Computed values

According to r2SCAN, Zn15Ir2Y2 (R-3m) has an average volume per atom of 15.4 Å³/atom.
According to r2SCAN, Ca3Au2In4 (C2/m) has an average volume per atom of 25.3 Å³/atom.
At the r2SCAN level, BiSrO3 (R-3) shows an average volume per atom of 15.7 Å³/atom. In experiments on BiSrO3 (P21/c), the volume is 15.38 Å³/atom (diffraction).
According to r2SCAN, Li8P2Se (Immm) has an average volume per atom of 14.5 Å³/atom.
At the r2SCAN level, Al3La (Cmcm) shows an average volume per atom of 22.6 Å³/atom.
At the r2SCAN level, PdIr5V2 (Amm2) shows an average volume per atom of 13.8 Å³/atom.
According to r²SCAN+rVV10, C16H17NO4S2 (P-1) has an average volume per atom of 9.3 Å³/atom.
According to r2SCAN, NaTb(SO4)2·H2O (P3121) has an average volume per atom of 11.4 Å³/atom.
According to r²SCAN+U, Y2MnO4(AsO4) (I-4m2) has an average volume per atom of 13.1 Å³/atom.
At the r2SCAN level, AuCoTi4 (P4/mmm) shows an average volume per atom of 15.7 Å³/atom.
According to r2SCAN, TaIn2BiO8 (Cmmm) has an average volume per atom of 12.8 Å³/atom.
According to r2SCAN, Na2Cm2Ti3O10 (I4/mmm) has an average volume per atom of 12.2 Å³/atom.
At the r²SCAN+rVV10 level, PaY2Cs2S6 (C2/m) shows an average volume per atom of 31.4 Å³/atom.
According to r²SCAN+rVV10, Au2Ca2Sb (Immm) has an average volume per atom of 24.3 Å³/atom.
At the r2SCAN level, In3CuIr2Mg3 (P-62m) shows an average volume per atom of 17.7 Å³/atom.
According to r2SCAN, Sn4Ag4Sr3 (Immm) has an average volume per atom of 27.5 Å³/atom.
According to r2SCAN, Ir3LaP2 (C2/m) has an average volume per atom of 16.5 Å³/atom.
At the r²SCAN+rVV10 level, C10H12O8 (P-1) shows an average volume per atom of 9.2 Å³/atom. When it is measured, the volume is 9.75 Å³/atom (110 K, diffraction).
At the r²SCAN+rVV10 level, C10H18O6 (P21/c) shows an average volume per atom of 7.0 Å³/atom.
At the r²SCAN+U level, Rb2CaFeF6 (I4/mmm) shows an average volume per atom of 16.0 Å³/atom.
At the r²SCAN+U level, PuNi2O6 (Pnnm) shows an average volume per atom of 11.3 Å³/atom.
At the r2SCAN level, Li2AgNpS4 (P2/m) shows an average volume per atom of 19.2 Å³/atom.
According to r2SCAN, Ba3Ga2Pb2 (Immm) has an average volume per atom of 36.1 Å³/atom.
At the r²SCAN+rVV10 level, C10H11NO4 (P-1) shows an average volume per atom of 8.8 Å³/atom.